compound  space group  case  method  remark  result  observed
Cs$_{3}$KBr$_{4}$  Im$\bar{3}$m  -  r2SCAN meta-GGA  doubtful: it includes the strain energy of another functional's geometry  E$_{form}$ -2.08 eV atom⁻¹  -
Ag2ZnSiO4  Pc  -  MACE-MPA-0+D3(BJ) (machine-learned potential)  -  atomic volume 13.2 Å^3/atom  volume 12.98 Å³/atom (diffraction)
Cs2GeCl6  Fm-3m  (111) surface, 11.8 Å film  revPBE  -  electron affinity χ 4.18 eV  -
LiGaTaS$_{4}$  Imma  -  DFT (PBE)  -  electronic density of states near the Fermi level (within about 0.4 eV) 0.324 states/eV per atom  -
Al3PAs2  P3m1  -  PET-OMat-S (machine-learned potential)  without LO-TO splitting  highest-frequency Γ mode without LO–TO splitting 419 cm⁻¹  -
RbKLa$_{2}$Te$_{4}$  C2/m  -  DFT (PBE)  without LO-TO splitting  highest-frequency Γ mode without LO–TO splitting 139 cm⁻¹  -
NbAsP(100) surface  C2/m  7.9 Å thick  r2SCAN meta-GGA  -  electronic density of states near the Fermi level (within about 0.2 eV) 0.270 states/eV per atom  -
BaSrTi$_{2}$O$_{6}$ (BST50)  R3m  neutral native Ba interstitial, relative to the pure elements, supercell of 30 atoms  DFT (PBE)  doubtful  defect formation energy 6.53 eV  -
rutile germanium oxide(110) surface  -  9.5 Å thick  r2SCAN meta-GGA  -  ionization potential 8.04 eV  -
Sc$_{2}$AlAs$_{3}$(001) surface  Immm  5.7 Å thick  PET-OMat-S (machine-learned potential)  -  specific surface energy 1.19 J/m2  -
Ni2SiO4  Fd-3m  Bi substituting for Ni, 1 in 8  vdW-DF-C09  doubtful: it includes the strain energy of another functional's geometry  energy of substitution 1.92 eV  -
Ge3Si  P63mc  (10-10) surface, 10.3 Å film, hydrogen-capped  HSE06 hybrid DFT  -  ionization potential 4.84 eV  -
W$_{2}$SeTe$_{3}$  P3m1  neutral vacancy on the Te sublattice (site 3 of 3), relative to the pure elements, supercell of 24 atoms  rev-vdW-DF2  -  defect formation energy 2.48 eV  -
NiSi$_{2}$P$_{3}$  -  (010)-oriented film, film thickness ~11 Å, plane indexed on the ordered lattice, Sb replacing the outermost P atoms  rev-vdW-DF2  -  electronic density of states near the Fermi level (within about 0.2 eV) 0.427 states/eV per atom  -
RuCuAl$_{4}$  P4/mmm  neutral C interstitial defect, relative to the pure elements, supercell of 24 atoms  r2SCAN meta-GGA  -  defect formation energy 0.86 eV  -
LuNiP  F$\bar{4}$3m  neutral Cu interstitial defect, relative to the pure elements, supercell of 24 atoms  MACE-MPA-0 (machine-learned potential)  -  defect formation energy 1.83 eV  -
CsTlMg2Cl6  P-6m2  -  rSCAN  doubtful: it includes the strain energy of another functional's geometry  E$_{form}$ -2.00 eV atom⁻¹  -
Ga7HgAs8  P-4m2  far pair  PBE+D4  doubtful  pairwise interaction energy ΔE$_{int}$ (positive = repulsive) 0.153 eV  -
CuPt-ordered Ga$_{2}$AsSb(11$\bar{2}$0) surface  -  10.4 Å thick  r2SCAN meta-GGA  -  ionization potential 4.89 eV  -
titania(B)  -  (110) facet, 3.6 Å thick  DFT (PBEsol)  -  ionization potential 7.54 eV  TiO2 (P42/mnm): ionisation energy 7.67 eV (single crystal, (110) face, UPS work function plus XPS valence-band edge)
alpha-strontium disilicide  -  Sb dopant on a Si site, 1 in every 16 substituted  PET-MAD-S 1.6 (machine-learned potential)  -  energy of substitution 0.22 eV  -
Si2N2O  -  (110) film, about 9 Å thick  DFT (PBEsol)  -  electron affinity χ 3.13 eV  -
TiWCP(11$\bar{2}$0) surface  R3m  6.3 Å thick  DFT (PBE)  -  work function 3.98 eV  -
GeCS4  I-4  Al substituting for Ge, 1 in 5  DFT (PBEsol)  -  calculated maximum bandgap in the neighbourhood of the Fermi energy 1.575 eV; calculated energy gap between occupied and unoccupied states 0.000 eV  -